DFT results

formula; symmetry; case; method; remark; enthalpy of formation [eV atom⁻¹]; lab value
Nb3B4; Immm, #71; -; PET-OMat-S (machine-learned potential); -; -0.76; -
Mo2Te3S; Cm, #8; -; rev-vdW-DF2; -; -0.43; -
Ag3TaSSe3; R3m; -; r2SCAN; -; -0.52; -
CrW4V5; P4/mmm, #123; -; HSE06; doubtful: it includes the strain energy of another functional's geometry; 0.03; -
Zn2Pd3Ti; P4/mmm, #123; -; r2SCAN; -; -0.60; -
In5Sn; R32; -; SevenNet-l3i5 (machine-learned potential); doubtful: it relaxed to a cell whose proportions differ from the given one's by over 8%; 0.01; -
Cu8VNb3; C2/m, #12; -; BEEF-vdW; -; 0.14; -
HgCdMg3SeTe4; P1, #1; -; PBEsol; -; -0.65; -
AlSr2GeAs; P21/m, #11; -; optB88-vdW; doubtful: it includes the strain energy of another functional's geometry; -0.79; -
La4AgAuSi4; Cm; -; WC; -; -0.71; -
Cu2CdO4; I41/a; -; LDA; -; -0.88; -
AuBa2P; Fm-3m, #225; -; HSE06; -; -0.95; -
BaTa2O6; C2/m; -; LDA; doubtful: it includes the strain energy of another functional's geometry; -3.37; -
NbTa3S8; R3m, #160; -; r2SCAN+D3(BJ); -; -1.27; -
SnSr2S3; C2/c, #15; -; HSE06; -; -1.67; -
Ag3Cs3As2; R-3m, #166; -; HSE06; -; -0.42; -
HfSc4N4; R-3m, #166; -; HSE06; doubtful: it includes the strain energy of another functional's geometry; -1.82; -
Sn6AgCuAu6; R3, #146; -; vdW-DF3-opt1; doubtful: it includes the strain energy of another functional's geometry; -0.07; -
Al3PtCo2Zr3; P-62m, #189; -; r2SCAN; -; -0.71; -
Sr2Sn3O8; C2/m; -; r2SCAN+D3(BJ)-ATM; doubtful: it includes the strain energy of another functional's geometry; -2.36; -
Ga7Te10; R32; -; HSE06; doubtful: it includes the strain energy of another functional's geometry; -0.43; formation enthalpy -958 kJ/mol (relying on a tabulated enthalpy of Ga₂Te₃, at 298 K, by the electromotive force method)
FeCo3Pt4Ni6; Pm; -; r2SCAN; doubtful: it includes the strain energy of another functional's geometry; -0.01; -
IrMgSrO6; P312, #149; -; HSE06; doubtful: it includes the strain energy of another functional's geometry; -1.31; -
Ga6NiLa2; Fm-3m, #225; -; BEEF-vdW; doubtful: it includes the strain energy of another functional's geometry; -0.57; -
CaCo4Sn6; I-42m; -; PBEsol; -; -0.31; -
Ca4Bi4O8IBrCl2; Cm; -; optB88-vdW; doubtful: it includes the strain energy of another functional's geometry; -2.31; -
La2Cs2SSe3; P3m1, #156; -; PBEsol; -; -1.82; -
TaPtNiCu; I-4m2; -; r2SCAN; -; -0.42; -
Sr2CaIr; Pnma; -; vdW-DF3-opt1; doubtful: it includes the strain energy of another functional's geometry; -0.26; -
In2Ag3La; P63/mmc, #194; -; r2SCAN; -; -0.29; -
SmPdZn; P-62m; -; BEEF-vdW; -; -0.63; -
Mo2WS4Te2; Cm, #8; two-dimensional (2D) nanosheet, 1 ML; r2SCAN+D3(BJ); -; -0.68; -